Calculated properties

1. WGe2 (tungsten digermanide) in P6222, no. 180: revTPSS calculated bandgap energy 0.00 eV
2. NbWSe4 in P-6m2, no. 187, uniaxial [1-100] strain of -3%: r2SCAN+rVV10 volume per atom 21.1 Å³/atom
3. CrVS4 in P-6m2, no. 187: LDA (VWN) calculated bandgap energy 0.00 eV
4. Au2Ag in P63/mmc, no. 194: GGA-PBEsol ΔE_f 0.03 eV/atom
5. HfMnSi in Pnma, no. 62: PET-OMat-S (machine-learned potential) ΔE_f -0.71 eV/atom
6. CoNiGeSi in Pmc21, -3% uniaxial strain along [100]: GGA-PBEsol cell parameter a 3.130 Å, b 5.868 Å, lattice constant c 5.295 Å, mass density 7.457 g/cm^3, average distance from each atom to its closest neighbor 2.283 Å, shortest Co–neighbor distance in the first coordination shell 2.293 Å
7. super-tetragonal BFO, lattice parameters set to BiRuO3 values: GGA-PBEsol mean density of states in a window of roughly ±0.2 eV centred on E_F 0.595 states/eV per atom, spin polarization around the Fermi energy -56.65 %, maximum local spin moment 3.009 μB [experiment: unstrained BiFeO3 (R3c): ordered moment 3.8 μB (for Fe, approximate)]
8. NbWCN in Pmm2, no. 25, -4.5% equibiaxial strain in (010), other strain components zero: PET-OMat-S (machine-learned potential) strain energy E_s 134.2 meV atom⁻¹, mean in-plane normal stress in the tension-positive convention -48.49 GPa
9. B2 CaHg: GGA-PBEsol direction-averaged Drude plasma frequency 6.426 eV, ⟨ρλ⟩ (orientational average) 10.48 10⁻¹⁶ Ω m²
10. cubic boron nitride, under biaxial strain of +2% in the (001) plane: GGA-PBE static dielectric constant ε_0 7.2 [experiment: unstrained BN (F-43m): static permittivity 7.1 (300 K, infrared reflectivity)]
11. Hf3SnO8 in I-42m, no. 121: GGA-PBEsol calculated bandgap energy 3.46 eV
12. Sr2InPO6 in P4/mmm: MACE-MPA-0 (machine-learned potential) volume per atom 12.6 Å³/atom
13. ordered Na0.5Li2.5Bi in P3m1, no. 156: DFT-LDA elastic stiffness c13 4.88 GPa, elastic stiffness c33 60.93 GPa, elastic stiffness c44 13.89 GPa, Poisson's ratio (Voigt–Reuss–Hill average) 0.187, polycrystalline P-wave velocity 3.398 km/s, polycrystalline transverse sound velocity 2.108 km/s
14. ordered RuGe0.25Si0.75 in Pm, no. 6: GGA-PBEsol mass density 8.547 g/cm^3, average distance from each atom to its closest neighbor 2.444 Å, cell parameter a 5.795 Å, b 2.957 Å, lattice constant c 6.362 Å, conventional-cell β 90.29 degrees
15. V3B4 in Immm, +2% biaxial strain in the (010) plane: r²SCAN mean density of states in a window of roughly ±0.2 eV centred on E_F 0.389 states/eV per atom, strain energy E_s 13.89 meV atom⁻¹, mean in-plane normal stress in the tension-positive convention 12.87 GPa
16. ordered GaP0.25As0.25Sb0.5 in R3m, no. 160: PBE+D3(BJ) (remark: doubtful: it includes the strain energy of another functional's geometry) ΔE_f -0.17 eV/atom
17. ScTi4Fe5Sn5 in R3m, no. 160: GGA-PBE cell parameter a 4.291 Å, lattice constant c 52.95 Å
18. CrFeCoSi in F-43m, no. 216: r²SCAN (remark: doubtful) magnetization M 0.75 μB per atom [experiment: CrFeCoSi (alloy, Fm-3m): saturation moment per atom 0.705 μB (saturation magnetization)]
19. ordered Ta0.5Nb0.5WSe4 in Pm, no. 6: r²SCAN volume per atom 21.1 Å³/atom
20. W2MoS6, 2D slab, biaxial strain ε_∥ = +0.5%: rVV10 EA 4.12 eV
21. SrAl2HfO6 in Imm2, no. 44, -4.5% strain along the [100] axis, no transverse cell relaxation: GGA-PBE strain energy E_s 21.93 meV atom⁻¹, uniaxial tensile stress (negative in compression) -15.11 GPa
22. KLaTi2O6 in Fm-3m, no. 225: mBJ calculated smallest valence-to-conduction band gap at the same k-point 2.781 eV
23. RhCo11 in Pmm2, no. 25, at p = 5 GPa: GGA-PBEsol cell parameter a 2.478 Å, b 11.90 Å, lattice constant c 4.262 Å, mass density 9.929 g/cm^3, average distance from each atom to its closest neighbor 2.414 Å, shortest Co–neighbor distance in the first coordination shell 2.395 Å
24. ZrSnSe4 in I-4, no. 82, +4.5% equibiaxial strain in (110), other strain components zero: HSE06@PBE calculated smallest valence-to-conduction band gap at the same k-point 1.749 eV